compound  space group  case  experiment  method  remark  calculated band gap [eV]
MoRh3Al2  P4/mmm  +1.5% uniaxial strain along [001], other dimensions held  -  hybrid DFT (HSE06)  -  0.0
strontium zirconium tantalum oxide Sr$_2$ZrTaO$_6$  Fm$\bar{3}$m  uniaxially strained by -1.5% along [110], zero transverse strain  -  HSE12s  -  0.0
ordered RuAsTe$_{0.5}$Se$_{0.5}$  P$\bar{1}$  6 GPa  -  WC  -  0.8
zinc cobalt selenide ZnCoSe$_2$  P$\bar{4}$m2  -  -  r²SCAN+SOC  not the ground state  0.0
C$_6$H$_8$N$_{10}$O$_{10}$  P$\bar{1}$  6 GPa  -  HSE06+D3  -  3.2
tin sulfide SnS$_2$  Fd$\bar{3}$m  2 GPa  SnS2 (CdI2 type, berndtite, P-3m1) at ambient pressure: band gap = 2.2 eV  hybrid DFT (HSE06)  -  2.1
LiAgIn2Se4  I-4  -1% biaxial strain in the (100) plane  -  AM05  -  1.0
BaCaSn2O6  P4/mmm  -  -  evGW0@r²SCAN  -  3.5
Ti-Mo-Al compound Ti$_5$Mo$_4$Al  P4/mmm  -  -  hybrid DFT (HSE06)  -  0.0
Cd$_3$S$_2$Te  Cm  Imm2 ordered phase  -  mBJ  -  1.8
calcium mercury germanide CaHgGe  P4/nmm  -  -  LDA (VWN)  -  0.0
CO2  Pnma  at 2 GPa  -  r²SCAN-L  -  7.0
SrNa$_{2}$SiTe$_{4}$  I222, #23  cell parameters taken from SrAg$_{2}$SiTe$_{4}$  -  DFT-PBEsol  -  0.7
BiSr$_2$AsO$_2$Te$_3$  Cm  -  -  hybrid DFT (HSE06)  -  1.2
VRuCoGa  P4mm  -  -  DFT (r2SCAN)  -  0.0
COSe  R3m  1 GPa  -  HSE06+D3  -  5.0
rutile GeO$_2$  P4$_2$/mnm  -  band gap = 4.68 eV (rutile, 10 K, optical absorption)  GW (G0W0 from PBE)  -  3.6
ordered Nb$_3$In$_{0.5}$Ga$_{0.5}$  Pm$\bar{3}$  -  -  hybrid DFT (HSE06)  -  0.0
tantalum hafnium nitride TaHf$_7$N$_4$  P3m1  (0001)-plane biaxial strain: +1.6%, cell clamped out of plane  -  hybrid DFT (HSE06)  -  0.0
C$_6$H$_8$N$_2$O$_2$  P2$_1$/c  2 GPa  -  rVV10  -  2.0
ordered RhPSe$_{0.75}$S$_{0.25}$  R3  -  -  evGW0@PBEsol  -  1.8
Ta$_2$TiGeC$_4$  R3m  -  -  PBEsol+DMFT  -  0.0
ZnCN$_2$  R$\bar{3}$m  -  ZnCN2 (I-42d): band gap = 4.32 eV (indirect gap)  hybrid DFT (HSE06)  -  3.4
Cr$_3$Pb$_2$As$_2$O$_2$  I$\bar{4}$m2  -  -  PBEsol+DMFT  -  0.0
BaSr2ZnTe4  P2/m  -  -  B1WC  -  1.3
Ag$_2$BaSiO$_3$Se  Cmm2  -  -  revPBE0  -  2.1
Rb3TaTe4  I-43m  -  -  DFT (LDA)  -  1.3
Mg-Pd-Cu compound Mg$_4$Pd$_3$Cu  Cmcm  -  -  HSE12s  -  0.0
lithium copper chloride Li$_4$CuCl$_5$  R3m  -  -  MGGAC  -  2.4
magnesium vanadium oxide MgVO$_3$  Cmcm  (010) biaxial strain, ε = -2%  -  DFT-PBEsol  -  0.9
CuTi$_6$TeSe  P$\bar{6}$  -  -  HISS+SOC  -  0.0
Cu-Bi compound Cu$_2$Bi  P6$_3$/mmc  same cell size and shape as Cu$_2$In  -  hybrid DFT (HSE06)  -  0.0